Calculated properties

Y4ZrTa3As4 (yttrium zirconium tantalum arsenide) [C2/m]
functional: DFT-PBEsol
volume: 20.2 Å³/atom

In2Al5As4P3 [R3m], under biaxial strain of +0.5% in the (0001) plane
functional: PET-OMAD-S (machine-learned potential)
volume: 23.4 Å³/atom

Co2P2SeS [P21]
functional: DFT-PBEsol
volume: 13.4 Å³/atom

In2Al3Sb5 (indium aluminum antimonide) [I-4m2]
functional: DFT (LDA)
volume: 30.3 Å³/atom

TaHfMo2P4 (tantalum hafnium molybdenum phosphide) [Amm2]
functional: hybrid DFT (HSE06)
volume: 15.4 Å³/atom

GaAl3N3P [Amm2], under uniaxial strain of -1% in the [010] direction
functional: PET-OMat-S+D3(BJ) (machine-learned potential)
volume: 12.6 Å³/atom

MgHf2C (magnesium hafnium carbide) [R-3m]
functional: DFT (r2SCAN)
volume: 18.0 Å³/atom

HgZn3SeTe3 [Pmm2]
functional: PET-OMat-S (machine-learned potential)
volume: 29.6 Å³/atom

Ba4MgZn3Ge4 (barium magnesium zinc germanide) [I-42m]
functional: hybrid DFT (HSE06)
volume: 27.2 Å³/atom

Ti2RuSi2 (titanium ruthenium silicide) [Immm]
functional: PET-OMat-S (machine-learned potential)
volume: 14.9 Å³/atom

L12 Ni3Fe [Pm-3m]
functional: hybrid DFT (HSE06)
volume: 11.3 Å³/atom
expt.: volume = 11.14 Å³/atom (diffraction)

B4PAsSb2 [I-42m], -1.5% biaxial strain in the (001) plane
functional: TM
volume: 14.6 Å³/atom

ScAgF4 [P4/mmm]
functional: BLYP
volume: 13.5 Å³/atom

Al2AsSb [Pmn21]
functional: SCAN
volume: 25.9 Å³/atom

MgTl2SiSe4 [I-42m]
functional: PET-OMAD-S (machine-learned potential)
volume: 25.6 Å³/atom

Au3VTe4 [P-43m]
functional: PET-OMAD-S+D3(BJ) (machine-learned potential)
volume: 27.1 Å³/atom

ScCu4In [F-43m]
functional: DFT-PBEsol
volume: 14.1 Å³/atom

argutite (germanium oxide), under uniaxial strain of +1.6% in the [001] direction
functional: rigid-ion Morse (force field)
volume: 9.5 Å³/atom
expt.: unstrained GeO2 (P42/mnm): volume = 9.26 Å³/atom (diffraction)

Mn-Co compound Mn3Co [Pmmm]
functional: SevenNet-0 (machine-learned potential)
volume: 10.6 Å³/atom

Sc3ZnO (scandium zinc oxide) [P63/m]
functional: PBEsol+U
volume: 16.4 Å³/atom

Sr2ZnAsBi [Cmc21]
functional: PET-OMat-S (machine-learned potential)
volume: 31.8 Å³/atom

Hf2GaC [R-3m], -1.5% uniaxial strain along [11-20]
functional: DFT (r2SCAN)
volume: 16.0 Å³/atom

BaNi2P2 (barium nickel phosphide) [I4/mmm], under 4.5 GPa
functional: AM05
volume: 16.8 Å³/atom

cobalt digermanide [I4/mcm]
functional: DFT (LDA)
volume: 13.2 Å³/atom